Calculated properties

Q: What does revTPSS give for huntite-type YAl₃(BO₃)₄?
A: The aggregate shear modulus is 83.1 GPa, the E (polycrystalline average) is 218 GPa, the orientation-averaged Poisson's ratio is 0.313, the C11 is 391 GPa, the C12 is 205 GPa and the C13 is 94.7 GPa.
Experimentally, it has a C11 of 404.7 GPa (295 K, ultrasonic pulse-echo), a C12 of 211.4 GPa (295 K, ultrasonic pulse-echo) and a C13 of 97.5 GPa (295 K, ultrasonic pulse-echo).

Q: What does DFT-HSE06 give for Ni3P [I-4]?
A: The aggregate shear modulus is 74.5 GPa, the E (polycrystalline average) is 199 GPa, the orientation-averaged Poisson's ratio is 0.335, the C11 is 286 GPa, the C12 is 171 GPa and the C13 is 148 GPa.

Q: What does BLYP give for ω-WB₂?
A: The aggregate shear modulus is 191 GPa, the E (polycrystalline average) is 472 GPa, the orientation-averaged Poisson's ratio is 0.233, the C11 is 540 GPa, the C12 is 134 GPa and the C13 is 184 GPa.

Task: estimate the DFT-PBE result for Ca5(PO4)3F [P63/m].
Answer: aggregate shear modulus 37.7 GPa, E (polycrystalline average) 97.8 GPa, orientation-averaged Poisson's ratio 0.297, C11 126 GPa, C12 36.6 GPa and C13 62.4 GPa
When it is measured, the shear modulus is 46.4 GPa (fluorapatite, mineral, ultrasonic), the Young's modulus is 120 GPa (single crystal), the Poisson's ratio is 0.27 (fluorapatite), the C11 is 152 GPa (ultrasonic), the C12 is 44.5 GPa (fluorapatite, single crystal, 298 K) and the C13 is 56 GPa (apatite).

Task: estimate the r²SCANh result for orthorhombic InVO₄.
Answer: aggregate shear modulus 47.0 GPa, E (polycrystalline average) 120 GPa, orientation-averaged Poisson's ratio 0.280, C11 225 GPa, C12 72.0 GPa and C13 80.7 GPa

Q: What does PBE0 give for Ta₄AlC₃ MAX phase?
A: The aggregate shear modulus is 165 GPa, the E (polycrystalline average) is 408 GPa, the orientation-averaged Poisson's ratio is 0.238, the C11 is 508 GPa, the C12 is 153 GPa and the C13 is 136 GPa.
As measured, it has a shear modulus of 132 GPa (β, 413 MAX phase), a Young's modulus of 324 GPa and a Poisson's ratio of 0.23 (β).

Q: What does BEEF-vdW give for cubic BaSnO₃?
A: The aggregate shear modulus is 89.4 GPa, the E (polycrystalline average) is 218 GPa, the orientation-averaged Poisson's ratio is 0.221, the C11 is 244 GPa, the C12 is 73.1 GPa and the C13 is 73.1 GPa.
Measurements on it find a shear modulus of 99.9 GPa (cubic, ceramic), a Young's modulus of 244 GPa (cubic, ceramic, 298 K, about 95% dense) and a Poisson's ratio of 0.22 (cubic, ceramic).

Task: estimate the HSE06+D3 result for Na3Li(SO4)2·6H2O [R3c].
Answer: aggregate shear modulus 17.3 GPa, E (polycrystalline average) 44.5 GPa, orientation-averaged Poisson's ratio 0.291, C11 60.4 GPa, C12 24.3 GPa and C13 22.0 GPa